Simulation summary

Crystal & Symmetry & System & Theory & Remark & Result & experiment \\
\hline
Pt$_2$Pd$_3$Cu & No. 123 & +0.8% uniaxial deformation along [100] & GGA-PBEsol & - & N(E) within ~0.2 eV of E$_F$ 1.514 states/eV per atom; E$_{strain}$ 0.515 meV per atom; uniaxial stress (tension positive) 1.421 GPa & - \\
TiRu$_6$Al & No. 25 & - & DFT-LDA & - & calculated band gap 0.00 eV & - \\
Ta$_2$Nb$_3$ & No. 139 & constrained to the Ta$_2$Mo$_3$ lattice & HSE & - & c$_{33}$ 383.4 GPa; c$_{44}$ 51.03 GPa; Poisson's ratio from the Hill-averaged bulk and shear moduli 0.393; polycrystalline longitudinal elastic wave velocity v$_l$ 5.174 km s⁻¹; v$_t$ (polycrystal) 2.172 km s⁻¹; Debye characteristic temperature from elastic data 288.4 K & unstrained Nb0.6Ta0.4 (alloy, Im-3m): Debye temperature = 260 K \\
Ge3Si3N8 & C2 & - & r²SCAN & - & calculated smallest valence-to-conduction band gap at the same k-point 3.630 eV & - \\
ScMo$_2$AlIn$_3$ & No. 42 & - & GGA-PBEsol & - & N(E) within ~0.4 eV of E$_F$ 0.565 states/eV per atom & - \\
Ca$_2$LaInS$_4$ & No. 74 & Imma chemical order, 62% hetero-pairs & r²SCAN & - & density 3.756 g cm⁻³; mean distance to the closest neighbouring atom 2.873 angstrom; unit-cell edge length a 8.274 angstrom; cell length b 11.70 angstrom; lattice parameter c 8.445 angstrom & - \\
lithium aluminum selenide (LiAlSe2) & Cm, #8 & - & GGA-PBEsol & - & calculated band gap 0.75 eV & LiAlSe2 (Pna21): band gap = 3.6 eV (powder, optical band gap) \\
Sn$_2$SiSSe$_5$ & No. 156 & - & r²SCAN+rVV10 & - & unit-cell edge length a 3.681 angstrom; lattice parameter c 18.53 angstrom; density 5.288 g cm⁻³; mean distance to the closest neighbouring atom 2.608 angstrom & - \\
C$_3$H$_9$ISn & No. 11 & - & HSE06+D3(BJ) & - & calculated smallest valence-to-conduction band gap at the same k-point 4.795 eV & - \\
Mg$_2$Zn$_2$SSe$_2$Te & No. 38 & - & MACE-MPA-0 (machine-learned potential) & without LO-TO splitting & top zone-centre optical mode 295 cm^-1 & - \\
BaSe & No. 194 & - & SCAN & - & electron effective mass m* 0.53 m_e & - \\
Bi3NbO7 & C2221 & +1.6% biaxial strain in the (010) plane & HSE & - & calculated band gap 3.02 eV & - \\
Ru$_8$Cu & No. 139 & - & r²SCAN & doubtful: it includes the strain energy of another functional's geometry & formation energy from the elements 0.15 eV atom⁻¹ & - \\
Mg$_2$Hg$_4$SSe$_5$ & No. 156 & (0001) in-plane biaxial strain of -3% & ωB97X & - & calculated smallest valence-to-conduction band gap at the same k-point 4.459 eV & - \\
MgHfO3 & P4mm & - & GGA-PBEsol & - & lowest Γ-point phonon frequency excluding acoustic modes (imaginary reported as negative) 68.63 cm^-1; relative permittivity ε$_r$ (electronic contribution, averaged over directions) 3.917; n$_∞$ (orientational average) 1.979; Δn (n$_e$ − n$_o$) -0.011 & - \\
Sc$_5$Ag$_4$Zn & No. 123 & -4.5% uniaxial deformation along [110] & r²SCAN & - & volume 19.3 Å³ per atom & - \\